First-principles data

## ordered Si<sub>0.5</sub>Ge<sub>0.5</sub> (Cm), +1% equibiaxial strain in (001)
HSE06 results
computed smallest direct gap: 1.128 eV

## wurtzite GaN (P6<sub>3</sub>mc), biaxially strained by +2.4% in the (10-10) plane, cell otherwise fixed
GW (G0W0 from PBEsol) results
computed band gap: 2.31 eV
experiment: unstrained GaN (wurtzite, P63mc): band gap = 3.51 eV (2 K)

## ordered Hf<sub>0.5</sub>Zr<sub>0.5</sub>O<sub>2</sub> (Pmn2<sub>1</sub>)
HSE06@PBE results
computed smallest direct gap: 5.725 eV

## 3R-MoSe<sub>2</sub>, -1.5% equibiaxial strain in (0001)
PBE+D3(BJ) results
hole mass (harmonic mean over directions): 1.017 m_e
energy relative to the unstrained cell: 6.434 meV/atom
mean in-plane stress, positive in tension: -3.443 GPa
experiment: MoSe2 (P63/mmc): hole mass = 0.6 m_e (monolayer, 80 K, micro-ARPES)

## ordered NiGe<sub>0.5</sub>Si<sub>0.5</sub> (Pmc2<sub>1</sub>), +1.5% equibiaxial strain in (001)
LDA results
density of states within about 0.2 eV of the Fermi level: 0.287 states/eV per atom
energy relative to the unstrained cell: 4.296 meV/atom
mean in-plane stress, positive in tension: 3.960 GPa

## Sr<sub>2</sub>BiTaO<sub>6</sub> (strontium bismuth tantalum oxide) (P4/mmm)
r2SCAN+rVV10 results
density of states within about 0.2 eV of the Fermi level: 0.097 states/eV per atom

## HfMoC (P3m1)
revPBE results
density of states within about 0.2 eV of the Fermi level: 0.640 states/eV per atom
mean Fermi velocity: 2.067 10⁵ m/s

## Rb<sub>2</sub>FBr (P4/mbm), uniaxial strain ε = +1% along [100]
WC results
energy relative to the unstrained cell: 0.237 meV/atom
uniaxial stress, positive in tension: 0.262 GPa